At the DFT (r2SCAN) level, MnPdN2 (space group I-42d, tetragonal) shows a volume of 11.1 Å³ per atom.
According to SCAN, dhcp Al (space group P6_3/mmc, hexagonal) has a volume of 16.2 Å³ per atom. Experiment gives Al (Fm-3m) a volume of 16.41 Å³/atom (diffraction).
At the DFT-PBEsol level, IrCo2CuAl4 (space group R-3m, rhombohedral) shows a volume of 12.3 Å³ per atom.
At the DFT (LDA) level, Hg5ZnSe5Te (space group Pmm2, orthorhombic) shows a volume of 28.2 Å³ per atom.
At the DFT-PBEsol level, SnNi3 (space group I4/mmm, tetragonal) shows a volume of 12.5 Å³ per atom. When SnNi3 (Fm-3m) is measured, the volume is 13.37 Å³/atom (diffraction).
According to BEEF-vdW, PtCu5 (space group P4/mmm) has a volume of 13.0 Å³ per atom.
At the DFT-PBEsol level, Sc4Ir2Zn (space group R-3m, rhombohedral) shows a volume of 18.5 Å³ per atom.
At the DFT (r2SCAN) level, HfSnO4 (space group I-4m2, tetragonal) shows a volume of 13.8 Å³ per atom.
At the N12 level, CSi5 (space group R32, rhombohedral) (-0.5% biaxial strain in the (0001) plane) shows a volume of 15.2 Å³ per atom.
At the DFT (r2SCAN) level, AgBi3S5 (space group C2/m, monoclinic) (+1.5% biaxial strain in the (100) plane) shows a volume of 25.4 Å³ per atom. As measured, unstrained AgBi3S5 (C2/m) has a volume of 24.46 Å³/atom (diffraction).
At the MACE-MPA-0 (machine-learned potential) level, Hf3InO (space group Cmcm, orthorhombic) (-3% biaxial strain in the (001) plane) shows a volume of 17.1 Å³ per atom.
At the hybrid DFT (HSE06) level, Ti5Pt3Ni2Ge5 (space group C2, monoclinic) (at 15 GPa) shows a volume of 15.1 Å³ per atom.
According to hybrid DFT (HSE06), Hf2Pd3Au4 (space group C2/m, monoclinic) (+1.6% uniaxial strain along [010]) has a volume of 17.0 Å³ per atom.
At the SevenNet-l3i5 (machine-learned potential) level, NiTiO3 (space group R32, rhombohedral) (-3% biaxial strain in the (0001) plane) (remark: not the ground state) shows a volume of 10.0 Å³ per atom. As measured, unstrained NiTiO3 (R-3) has a volume of 10.11 Å³/atom (diffraction).
According to DFT-PBEsol, AgCuIn (space group P-6m2, hexagonal) (at 3 GPa) has a volume of 16.2 Å³ per atom.
According to DFT (r2SCAN), NiB2SiO6 (space group R-3) has a volume of 8.0 Å³ per atom.
At the HSE06+D3 level, CO2 (space group Pnma, orthorhombic) (at 3 GPa) shows a volume of 12.3 Å³ per atom. Measurements on CO2 (Pa-3) at ambient pressure find a volume of 14.82 Å³/atom (150 K, diffraction).
At the rev-vdW-DF2 level, ZnV2S6 (space group C2/m, monoclinic) shows a volume of 17.4 Å³ per atom.
At the DFT-PBEsol level, SbFeO3 (space group Pnma, orthorhombic) (remark: not the ground state; doubtful) shows a volume of 11.2 Å³ per atom.
At the r²SCANh level, RbLiZrF6 (space group P312, trigonal) shows a volume of 17.0 Å³ per atom.
At the hybrid DFT (HSE06) level, AuCu2Mg (space group I-4m2) shows a volume of 14.8 Å³ per atom.
According to DFT (r2SCAN), TiRh4Zn2Ge (space group P4/mmm) (-2% biaxial strain in the (001) plane) has a volume of 13.5 Å³ per atom.
According to DFT-PBEsol, C15 NbCo2 (space group Fd-3m) (+1.5% uniaxial strain along [001]) has a volume of 12.3 Å³ per atom. Measurements on unstrained NbCo2 (Fd-3m) find a volume of 12.95 Å³/atom (diffraction).
At the DFT (r2SCAN) level, LiSc2OsO6 (space group P21/c) (+0.5% biaxial strain in the (001) plane) shows a volume of 10.6 Å³ per atom.
At the DFT-PBEsol level, Al2Ga3N3As2 (space group C2, monoclinic) (+3% biaxial strain in the (001) plane) shows a volume of 15.1 Å³ per atom.
At the WC level, WO3 (space group P6_322, hexagonal) shows a volume of 11.9 Å³ per atom. Experiment gives WO3 (P21/c) a volume of 13.24 Å³/atom (diffraction).
According to DFT-PBEsol, TaMo2Si2C5 (space group P3m1, trigonal) has a volume of 11.9 Å³ per atom.
According to r²SCAN+rVV10, Ru4NiAl5 (space group C2/m) (-1.5% uniaxial strain along [010]) has a volume of 12.8 Å³ per atom.
At the DFT-PBEsol level, InS (space group Pnnm) (-1.5% uniaxial strain along [100]) (remark: doubtful: it relaxed to a cell whose proportions differ from the given one's by over 8%) shows a volume of 22.8 Å³ per atom. In experiments on unstrained InS (Pnnm), the volume is 23.29 Å³/atom (diffraction).
At the DFT (LDA) level, C4H3Cl2NS (space group P2_1/c, monoclinic) shows a volume of 12.9 Å³ per atom. In experiments on it, the volume is 15.05 Å³/atom (293 K, diffraction).
According to PET-OMat-S+D3(BJ) (machine-learned potential), C8H10 (space group P21/c) (at 1 GPa) has a volume of 8.0 Å³ per atom. In the lab, C8H10 (P21/c) at ambient pressure shows a volume of 9.18 Å³/atom (160 K, diffraction).
According to DFT-PBEsol, InB4P2As3 (space group Imm2, orthorhombic) has a volume of 14.7 Å³ per atom.